Simulation summary

| Crystal | Symmetry | Case | Theory | Remark | E_f [eV/atom] | lab value |
|---|---|---|---|---|---|---|
| Cs1 Sb1 Te2 | R3m, rhombohedral | - | PBEsol+D3(BJ) | doubtful: it includes the strain energy of another functional's geometry | -0.56 | - |
| Ca6SnGeO2 | P4/mmm | 1 + 1 superlattice | r2SCAN | - | -1.78 | - |
| ordered Mg2.5Cd2.5Y | Pmmm, orthorhombic | superlattice with 1/1 periodicity | r2SCAN | - | -0.19 | - |
| gamma titanium aluminide | - | - | PET-OMat-S (machine-learned potential) | - | -0.41 | formation enthalpy -72.7 kJ/mol |
| Ca1 Ge2 Ni1 Sn1 | I4mm, tetragonal | - | PET-OMat-S (machine-learned potential) | - | -0.38 | - |
| Co1 Ni2 Pd1 | R-3m, rhombohedral | - | r2SCAN | - | 0.06 | - |
| Ag1 Cd1 Cu1 Se4 Sn1 | I-4, tetragonal | - | PBEsol | - | -0.31 | - |
| Nb1 S1 Se1 | C2/m, monoclinic | - | rMS-RPBEl | doubtful: it includes the strain energy of another functional's geometry | -0.81 | - |
| Cu2 Pd3 Sb1 | Cmmm, orthorhombic | - | PET-MAD-S 1.6 (machine-learned potential) | - | -0.26 | - |
| TiSnSe2S2 | P2/m | 2 + 2 superlattice | r²SCAN+D3(BJ) | - | -0.90 | - |
| Na2SrCaSb2 | P-4m2 | 4 + 4 superlattice | vdW-DF | doubtful: it includes the strain energy of another functional's geometry | -0.89 | - |
| Ta2NiRh | P2/m | 2 + 2 superlattice | PBEsol | - | -0.30 | - |
| Ir2 Ta1 | Cmmm, orthorhombic | - | PBEsol | - | -0.66 | - |
| ordered CuAl0.5Ga0.5Te2 | Pc, monoclinic | superlattice with 2/2 periodicity | r2SCAN | - | -0.39 | - |
| Ag1 S2 Sc1 | I-42d, tetragonal | - | HSE06 | - | -1.28 | - |
| Cr1 N1 Nb1 | P4/nmm, tetragonal | - | PBEsol | - | -0.92 | - |